Simulation summary

* Y2AlSi2 in Immm, No. 71: PBE unit-cell edge length a 4.080 Å, unit-cell edge length b 5.732 Å, c-axis length 8.737 Å, theoretical density 4.242 g/cm3, average nearest-neighbor distance 2.693 Å, minimum distance between any two atoms 2.416 Å; vs lab value: a = 4.05, b = 5.748, c = 8.663 Å (diffraction, on the paper's own axes)
* Ru2RhNiAl4 in Pmm2, No. 25: r²SCAN unit-cell edge length a 3.009 Å, unit-cell edge length b 4.132 Å, c-axis length 8.297 Å
* Si2CGe in Pmn21, No. 31, indium-for-silicon substitution (3-fold site), with 12.5% indium: PBEsol unit-cell edge length a 3.404 Å, unit-cell edge length b 7.221 Å, c-axis length 5.070 Å, ⟨d⟩ from the doped site to its 3 NNs 2.218 Å, change in average atomic volume 5.307 %
* zinc-blende SiGe, indium-for-silicon substitution, with 3.7% indium: PBEsol unit-cell edge length a 5.560 Å, ⟨d⟩ from the doped site to its 4 NNs 2.546 Å, change in average atomic volume 1.063 %
* Al3NO3 in R-3m, No. 166: PBE unit-cell edge length a 5.678 Å, c-axis length 14.11 Å
* willemite-II Si3N4 in I-43d, No. 220, carbon-for-nitrogen substitution, site fraction 1/16: PBE unit-cell edge length a 6.515 Å, ⟨d⟩ from the doped site to its 3 NNs 1.831 Å, change in average atomic volume 1.212 %
* osbornite (TiN), zirconium-for-titanium substitution, site fraction 1/16: LDA unit-cell edge length a 4.203 Å, ⟨d⟩ from the doped site to its 6 NNs 2.160 Å, change in average atomic volume 1.962 %
* Ga2AlN2P in Cm, No. 8, cadmium-for-gallium substitution (site 2 of 4), site fraction 1/8: PBE unit-cell edge length a 18.32 Å, unit-cell edge length b 3.340 Å, c-axis length 6.096 Å, ⟨d⟩ from the doped site to its 4 NNs 2.331 Å, change in average atomic volume 1.775 %
* corundum-type In2O3: PBE unit-cell edge length a 5.575 Å, c-axis length 14.76 Å, theoretical density 6.963 g/cm3, average nearest-neighbor distance 2.156 Å, minimum distance between any two atoms 2.156 Å; vs lab value: a = 5.487, c = 14.51 Å (α, corundum), density = 7.31 g/cm³ (rhombohedral)
* InGaN2 in P3m1, No. 156, silicon-for-nitrogen substitution (site 3 of 6), site fraction 1/18: PBEsol unit-cell edge length a 3.396 Å, c-axis length 16.69 Å, ⟨d⟩ from the doped site to its 4 NNs 2.324 Å, change in average atomic volume 4.075 %
* Pt4Se5Te3 in P3m1, No. 156, arsenic-for-tellurium substitution (site 1 of 3), site fraction 1/9: PBE+D3(BJ) unit-cell edge length a 3.873 Å, c-axis length 19.48 Å, ⟨d⟩ from the doped site to its 3 NNs 2.508 Å, change in average atomic volume -0.835 %
* TaNbN in P4/nmm, No. 129: PBEsol unit-cell edge length a 3.120 Å, c-axis length 7.908 Å, theoretical density 12.42 g/cm3, average nearest-neighbor distance 2.199 Å, minimum distance between any two atoms 2.196 Å
* Cu3NF3 in Pm-3m, Si substituting for N, 1 in 4: PBEsol unit-cell edge length a 4.230 Å, ⟨d⟩ from the doped site to its 6 NNs 2.301 Å, change in average atomic volume 6.088 %
* LaTeF in P4/nmm, No. 129, arsenic-for-tellurium substitution, site fraction 1/8: PBE unit-cell edge length a 4.271 Å, c-axis length 7.747 Å, ⟨d⟩ from the doped site to its 13 NNs 3.454 Å, change in average atomic volume -1.334 %
* Nb2WMoS8 in Pmm2, P substituting for S (next to 1 Nb and 2 W), 1 in 16: r²SCAN+D3(BJ) unit-cell edge length a 3.263 Å, unit-cell edge length b 12.08 Å, c-axis length 5.665 Å, ⟨d⟩ from the doped site to its 3 NNs 2.428 Å, change in average atomic volume -0.357 %
* Mg3Zn5O8 in P3m1, No. 156, aluminum-for-zinc substitution (site 5 of 5), site fraction 1/15: PBEsol unit-cell edge length a 3.261 Å, c-axis length 20.60 Å, ⟨d⟩ from the doped site to its 4 NNs 1.808 Å, change in average atomic volume 0.000 %
* La2Ti2SiO9 in C2/m, No. 12: PBEsol unit-cell edge length a 16.95 Å, unit-cell edge length b 5.720 Å, c-axis length 7.604 Å; vs lab value: a = 17.029, b = 5.742, c = 7.631 Å (diffraction structure determination, on the paper's own axes)
* MgZnO2 in Cm, No. 8: PBEsol unit-cell edge length a 11.71 Å, unit-cell edge length b 3.270 Å, c-axis length 5.613 Å, theoretical density 4.262 g/cm3, average nearest-neighbor distance 1.968 Å, β angle of the conventional unit cell 118.1 °
* Al3B2P2As3 in R3m, No. 160, silicon-for-phosphorus substitution (next to 1 B), site fraction 1/6: PBE unit-cell edge length a 3.719 Å, c-axis length 46.97 Å, mean dopant–nearest-neighbour distance 1.996 Å, change in average atomic volume 0.452 %
* WSiC2 in P3m1, B substituting for C (next to 4 Si), 1 in 16: r²SCAN unit-cell edge length a 3.144 Å, c-axis length 10.93 Å, ⟨d⟩ from the doped site to its 4 NNs 1.963 Å, change in average atomic volume 1.006 %
* Co2NiSi6 in P-3m1, No. 164: LDA unit-cell edge length a 3.754 Å, c-axis length 9.146 Å, theoretical density 5.133 g/cm3, average nearest-neighbor distance 2.272 Å, minimum distance between any two atoms 2.252 Å
* GaSe in P-6m2, No. 187: PBE+D3(BJ) unit-cell edge length a 3.780 Å, c-axis length 15.86 Å, theoretical density 5.030 g/cm3, average nearest-neighbor distance 2.467 Å, average interlayer distance d 7.931 Å; vs lab value: a = 3.755 Å; GaSe (hexagonal, P63/mmc): density = 5.03 g/cm³
* cubic Nb3Sn: PBE unit-cell edge length a 5.310 Å, theoretical density 8.813 g/cm3, average nearest-neighbor distance 2.734 Å, mean bond length at the Sn site for 12-fold coordination 2.969 Å; vs lab value: a = 5.289 Å (A15, stoichiometric composition), density = 8.92 g/cm³ (Cr3Si type, from X-ray cell, X-ray density)
* TaMoTe4, two-dimensional structure: PBEsol unit-cell edge length a 3.532 Å, unit-cell edge length b 6.112 Å, average nearest-neighbor distance 2.725 Å, geometric thickness (center to center of the outermost atoms) 3.800 Å, mean bond length at the Te site for 3-fold coordination 2.745 Å